MS1 gives Ti3VC2Sb2 [P3m1] (remark: doubtful: it includes the strain energy of another functional's geometry) a formation energy of -0.64 eV atom⁻¹.
N12 predicts that AlIn2AsSb2 [P3m1, trigonal] ((0001)-plane biaxial strain: +2%) has an elastic strain energy of 7.274 meV/atom and a mean biaxial stress (tension positive) of 1.888 GPa.
PET-OMat-S (machine-learned potential) predicts that TaTe4 (tantalum tetratelluride) [P4/mcc, tetragonal] (+3.38% shear deformation between [110] and [001]) has a lowest ω_opt(Γ) (< 0 if imaginary) of 64.06 cm^-1.
optB88-vdW predicts that L12 Cu3Ag [Pm-3m, cubic] has a formation energy of 0.08 eV atom⁻¹.
PET-OMAD-S (machine-learned potential) predicts that La3ScO (lanthanum scandium oxide) [Pm-3m, cubic] has a v_L (polycrystal) of 3.533 km s⁻¹, a v_t (polycrystal) of 1.635 km s⁻¹ and a Debye temperature Θ_D from the average sound velocity of 184.7 K.
DFT-r2SCAN gives Ag2SiSe3 [Cmc21, orthorhombic] (remark: without LO-TO splitting) an ω_max(Γ) of 450 cm^-1.
DFT-HSE06 predicts that BeMn4Se2Te3 [Cm] (remark: not the ground state) has a mass density of 4.577 g cm⁻³, an avg. NN distance r_NN of 2.527 Å, an a-axis lattice constant of 22.29 Å, a b-axis lattice constant of 4.263 Å, a lattice constant c of 6.103 Å and a lattice parameter β (conventional cell) of 105.7 °.
DFT-PBEsol gives NaNbSe2 (sodium niobium selenide) [P63/mmc, hexagonal] a Voigt–Reuss–Hill shear modulus of 42.82 GPa, a Young's modulus E in the Hill approximation of 106.2 GPa, a C11 of 138.0 GPa, a C12 of 40.43 GPa and a C13 of 35.95 GPa.
DFT-PBEsol gives intermetallic Hf2Ag [I4/mmm, tetragonal] an electronic DOS in a window of about ±0.2 eV centered on the Fermi energy of 0.419 states/eV per atom, an average electron speed at the Fermi level of 4.684 10⁵ m/s, a polarization-averaged intraband plasma energy of 3.720 eV, a ħω_p,ab of 3.668 eV, a ħω_p,c of 3.822 eV and a mean ρ_0 × λ over crystal directions of 18.93 10⁻¹⁶ Ω m².
PET-MAD-S 1.6 (machine-learned potential) predicts that In5AlAs3Sb3 [P3m1] has a bulk modulus B of 50 GPa.
DFT-r2SCAN predicts that Ti2VC3 (titanium vanadium carbide) [P4/mmm, tetragonal] has a mass density of 5.215 g cm⁻³, an avg. NN distance r_NN of 2.107 Å, an a-axis lattice constant of 3.020 Å, a lattice constant c of 12.76 Å and a ⟨d⟩ from the Ti site to its 6 NNs of 2.137 Å.
GFN1-xTB (tight binding) predicts that GaInAsP [P-4m2, tetragonal] ([001] axis strained uniaxially by -0.75%) has an average volume per atom of 24.5 A^3/atom.
DFT-r2SCAN gives wurtzite magnesium telluride ([11-20] axis strained uniaxially by -1%) an a-axis lattice constant of 4.580 Å, a lattice constant c of 7.473 Å, a mass density of 3.743 g cm⁻³, an avg. NN distance r_NN of 2.794 Å, a shortest Mg nearest-neighbour distance of 2.794 Å and a largest Mg–ligand distance in the first coordination shell of 2.803 Å. Experiment gives unstrained MgTe (P63mc) a = 4.54, c = 7.395 Å. Experiment gives unstrained MgTe (hexagonal, P63mc) a density of 3.86 g/cm³.
DFT-r2SCAN gives C [Fd-3m] (remark: without LO-TO splitting) an ω_max(Γ) of 1323 cm^-1. Experimentally, C (Fd-3m) has a highest zone-centre phonon of 1332 cm⁻¹ (diamond, single crystal, Raman).
EAM (force field) predicts that B2 nickel monoaluminide ([110] axis strained uniaxially by +1%) has an elastic strain energy of 0.571 meV/atom and a uniaxial stress (tension positive) of 1.631 GPa.
DFT-PBEsol gives pyrochlore V2Lu2O7 (remark: without LO-TO splitting) an ω_max(Γ) of 651 cm^-1.
DFT-HSE06 gives NaAgZnS2 (sodium silver zinc sulfide) [P3m1, trigonal] a calculated smallest direct gap of 0.773 eV and a hole effective mass m_h* harmonically averaged over directions of 0.382 m0.
DFT-PBEsol predicts that LiBaSrO6I [R3] has a formation energy of -1.96 eV atom⁻¹.
DFT-HSE06 gives HfRuCoSi (hafnium ruthenium cobalt silicide) [F-43m, cubic] an electronic DOS in a window of about ±0.2 eV centered on the Fermi energy of 0.222 states/eV per atom, a spin polarisation in the vicinity of the Fermi level of 99.98 %, a Voigt–Reuss–Hill shear modulus of 82.79 GPa, a Young's modulus E in the Hill approximation of 218.8 GPa, a C11 of 295.1 GPa and a C12 of 159.1 GPa.
PET-OMat-S (machine-learned potential) gives GaIn3As3Sb [Pm, monoclinic] ([001] axis strained uniaxially by -0.75%) (remark: without LO-TO splitting) an ω_max(Γ) of 211 cm^-1.
DFT-HSE06 gives intermetallic LaHfNi [P4/nmm, tetragonal] a formation energy of -0.30 eV atom⁻¹.
MVS predicts that K2AlTlI6 (potassium aluminum thallium iodide) [R3, rhombohedral] has an electron effective mass m* of 0.54 m0.
r2SCAN+rVV10 predicts that FePd2Cu [P4/mmm] has an average volume per atom of 13.3 A^3/atom.
rVV10 gives Sc6AlN7 (scandium aluminum nitride) [Immm, orthorhombic] (remark: doubtful: it includes the strain energy of another functional's geometry) a formation energy of -1.88 eV atom⁻¹.